CrPbO3 [Pnma]
functional: r2SCAN+U
average volume per atom: 11.5 A^3/atom

GaCsTe2 [I-4m2]
functional: r2SCAN
ρ_calc: 5.15 g/cm³
energy relative to competing phases: 94 meV per atom
cohesive energy Ec: 2.83 eV per atom

germanium(II) fluoride (GeF2) [P212121]
functional: r2SCAN+rVV10
average volume per atom: 15.2 A^3/atom
experimental value: volume = 16.73 Å³/atom (diffraction)

NbBa2TlO6 [C2/m]
functional: r2SCAN
r2SCAN high-frequency relative permittivity: 5.12